Simulation summary

Within DFT-PBEsol, Al7P2As5 in #160 is found to have an average volume per atom of 22.1 Å^3/atom.

Within r2SCAN+rVV10, AlBNAs in Cm is found to have an average volume per atom of 13.7 Å^3/atom.

Within PET-OMat-S (machine-learned potential), InGaSb2 in #156 is found to have an average volume per atom of 33.4 Å^3/atom.

Within DFT-r2SCAN, InGaAlAs3 in #156 is found to have an average volume per atom of 24.6 Å^3/atom.

LaRu4P12 in #204 was studied in DFT-PBEsol, where its average volume per atom equals 15.2 Å^3/atom.

Ge3Si2 in R3m was studied in GFN1-xTB (tight binding), where its average volume per atom equals 23.4 Å^3/atom.

Within DFT-PBEsol, Co3Se4 in C2/m is found to have an average volume per atom of 15.3 Å^3/atom. Measurements on it find a volume of 16.40 Å³/atom (diffraction).

Within SevenNet-l3i5 (machine-learned potential), rutile NbO2 in P42/mnm (at 6 GPa) is found to have an average volume per atom of 11.9 Å^3/atom. In experiments on NbO2 (I41/a) at ambient pressure, the volume is 11.59 Å³/atom (diffraction).